{"formula": "Ho5S7", "sg": "C2/m", "xc": "r2SCAN", "volume [Å³/atom]": 22.4}
{"formula": "SrLaMgRuO6", "sg": "P21", "xc": "r2SCAN", "energy of formation [eV/atom]": -2.69}
{"formula": "ZrVO4", "sg": "P2/c", "case": "(010) surface", "xc": "r2SCAN", "work function [eV]": 5.54}
{"formula": "Pb3Y", "sg": "Pm-3m", "xc": "Meep, on r2SCAN", "wire-grid extinction ratio at 365 nm [dB]": 26.2, "wire-grid transmittance at 365 nm [%]": 70}
{"formula": "Ga4RhLaGe2", "sg": "P4/mmm", "xc": "linear response in PBEsol", "electron-phonon coupling λ": 0.59}
{"formula": "Cr3ScMg2S8", "sg": "R-3m", "xc": "r2SCAN+rVV10", "bulk modulus [GPa]": 86}
{"formula": "TiFeO3", "sg": "P-1", "case": "temperature: 300, grain: 50", "xc": "Boltzmann equation in PET-OMat, on a structure that the potential relaxed and DFT didn't", "remark": "without scattering by spins", "lattice thermal conductivity along b at 300 K by the Boltzmann equation in a learned potential [W/(m K)]": 5.36, "lattice thermal conductivity along c at 300 K by the Boltzmann equation in a learned potential [W/(m K)]": 5.46, "mean lattice thermal conductivity in grains of 50 nm at 300 K by the Boltzmann equation in a learned potential [W/(m K)]": 3.92, "expt.": "TiFeO3 (ilmenite, R-3): thermal conductivity 2.2 W/(m K) (293 K)"}
{"formula": "La4As2Br3", "sg": "P-3m1", "xc": "vdW-DF-cx", "density [g/cm³]": 5.74, "energy above competing phases [meV/atom]": 4, "states at Fermi level [per eV per atom]": 0.49}
{"formula": "Ta5TiC3", "sg": "C2/m", "xc": "r2SCAN", "spin polarisation of the current, negative for the minority spin [%]": 0.00, "lowest plasma frequency of any direction [eV]": 3.39, "highest plasma frequency of any direction [eV]": 5.01, "resistivity times mean free path [10⁻¹⁶ Ω m²]": 14.3, "resistivity times mean free path, along the best axis [10⁻¹⁶ Ω m²]": 9.9, "resistivity times mean free path, along the worst axis [10⁻¹⁶ Ω m²]": 20.2}
{"formula": "double perovskite TaLa2LiO6", "case": "(010) surface plane", "xc": "r2SCAN", "surface energy [J/m2]": 1.02}
{"formula": "ZnCd4Se5", "sg": "I-4", "case": "temperature: 900, bands: hse06, carriers: electrons, doping: 19", "xc": "r2SCAN's bands fitted to HSE06's (with spin-orbit coupling)", "band gap of the bands used, in HSE06 with spin-orbit coupling [eV]": 1.48}
{"formula": "GaInBeSe4", "sg": "I-4", "xc": "DD-r2SCANH with spin-orbit coupling", "excess of the least direct gap over the band gap by DD-r2SCANH [eV]": 0.00}
{"formula": "anti-CdI2-type Ti2O", "sg": "P-3m1", "xc": "r2SCAN+D4", "shear modulus [GPa]": 122, "Young's modulus [GPa]": 304}
{"formula": "BeAg2GeSe4", "sg": "I-4", "xc": "HSE06 with spin-orbit coupling where it matters, at 300 K", "density-of-states mass of the electrons in HSE06 [mₑ]": 0.16}
{"formula": "Ga4GeSb2Se", "sg": "I-42m", "xc": "AMSET without the carriers' screening of phonons (r2SCAN's bands fitted to HSE06's, with spin-orbit coupling)", "share of polar phonons in the pure crystal's scattering of holes at 600 K [%]": 85, "ratio of the best axis's peak power factor with holes at 600 K by AMSET to the worst axis's at that doping": 1.1, "peak power factor with holes at 600 K by AMSET along the best axis [μW/(cm K²)]": 35.0, "conductivity with 10¹⁹ holes per cm³ at 600 K by AMSET [S/cm]": 154, "mobility with 10¹⁹ holes per cm³ at 600 K by AMSET [cm²/(V s)]": 96}
{"formula": "NiBi2O6", "sg": "P4_2/mnm", "xc": "r2SCAN", "energy of formation [eV/atom]": -0.98}
{"formula": "MnPt2", "sg": "I41/amd", "xc": "r2SCAN, from the optical spectrum", "plasma energy of the free electrons [eV]": 3.29}
{"formula": "SnZnCa", "sg": "P6_3mc", "xc": "r2SCAN", "volume [Å³/atom]": 23.6, "expt.": "volume 23.86 Å³/atom (diffraction)"}
{"formula": "Ca3Ga2Si2", "sg": "Immm", "xc": "Meep, on r2SCAN", "contrast of the mask's dense lines [%]": 92.9, "mask's difference in best focus between two pitches [nm]": 11.1}
{"formula": "chalcopyrite SnMgP2", "xc": "HSEsol", "calculated least direct gap [eV]": 2.15, "calculated band gap with spin-orbit coupling [eV]": 2.14, "density [g/cm³]": 3.48, "energy above competing phases [meV/atom]": 14}
{"formula": "BaCaGa4O8", "sg": "P-31m", "xc": "r2SCAN", "density [g/cm³]": 5.05, "energy above competing phases [meV/atom]": -4, "cohesive energy [eV/atom]": 5.16}
{"formula": "LaAsO4", "sg": "I4_1/amd", "xc": "r2SCAN", "net moment [μB/atom]": 0.00}
{"formula": "Mn5O8", "sg": "C2/m", "xc": "PBEsol, Reuss's bound at 300 K", "Reuss bulk modulus at 300 K by PBEsol [GPa]": 138.1}
{"formula": "Ge3P4", "sg": "I-42m", "xc": "r2SCAN", "shear modulus [GPa]": 45, "Young's modulus [GPa]": 108}